Simulation summary

Task: estimate the PBE result for V2Al [P42/mnm, tetragonal].
Answer: bulk modulus K 158 GPa

Q: What does GLLB-SC give for ZrHfO4 [P21, monoclinic]?
A: The calculated direct band gap is 6.793 eV.

Task: estimate the PBEsol result for a 2D sheet of MoZrTaS6 (in the MoZrTaSe6 lattice).
Answer: total magnetic moment per atom 0.11 μB/atom

Task: estimate the r2SCAN+D3(BJ) result for CdSnO2 [P4/nmm, tetragonal] (in the MgSnO2 lattice).
Answer: average nearest-neighbor distance 2.197 angstrom and mean bond length between the Cd site and its 4 nearest neighbours 2.189 angstrom

Task: estimate the optB88-vdW result for Ir2PtNiGe4 [Pm, monoclinic] (remark: doubtful: it includes the strain energy of another functional's geometry).
Answer: formation energy -0.25 eV/atom

Task: estimate the PBEsol result for InAlO3 [R3c] (+1.5% uniaxial strain along [1-100]) (remark: doubtful).
Answer: harmonic mean of the directional hole effective masses 2.778 m₀

Task: estimate the SevenNet-0 (machine-learned potential) result for Hf2Ni2Sn [P4/mbm] (+1% uniaxial strain along [001]).
Answer: cell volume per atom 17.0 Å³ per atom

Q: What does PBE give for WC-type ZrS [P-6m2] (remark: doubtful)?
A: The electronic density of states near the Fermi level (within about 0.2 eV) is 0.119 states/eV per atom.

Q: What does r2SCAN give for FeCoNi2 [Pmmm, orthorhombic]?
A: The total magnetic moment per atom is 1.51 μB/atom.

Experimentally, unstrained SiC (P63mc) has an electronic permittivity of 6.84 (along c, long-wavelength limit of Cauchy fit to measured indices).
Q: What does PBE give for wurtzite SiC (+0.5% [0001] uniaxial strain)?
A: The lowest Γ-point phonon frequency excluding acoustic modes (imaginary reported as negative) is 257.3 cm-1 and the orientationally averaged electronic relative permittivity εr,∞ is 7.095.

Task: estimate the HSE06@PBE result for ZnIn2O4 [Pnma, orthorhombic] (remark: doubtful: the k-points may have missed a band edge, or a crossing of bands).
Answer: calculated band gap Eg 2.14 eV

Q: What does B3LYP give for CdMgSSe [P3m1] (+1.5% biaxial strain in the (11-20) plane, other dimensions held)?
A: The calculated band gap Eg is 2.47 eV.

Experimentally, GeSe (Pnma) at ambient pressure has a volume of 22.91 Å³/atom (diffraction).
Task: estimate the r2SCAN result for rock-salt GeSe [Fm-3m] (at 2 GPa).
Answer: cell volume per atom 21.5 Å³ per atom

Q: What does PET-MAD-S 1.6 (machine-learned potential) give for TaWMoP3 [Amm2, orthorhombic]?
A: The formation energy is -0.69 eV/atom.

Measurements on unstrained Li3PO4 (Pmn21) find a volume of 9.72 Å³/atom (diffraction).
Task: estimate the MACE-MPA-0 (machine-learned potential) result for beta-Li3PO4 (+1.6% [001] uniaxial strain).
Answer: cell volume per atom 10.3 Å³ per atom

Q: What does LDA give for Al3CuS3Te2 [P-62m, hexagonal]?
A: The electronic density of states near the Fermi level (within about 0.2 eV) is 0.212 states/eV per atom.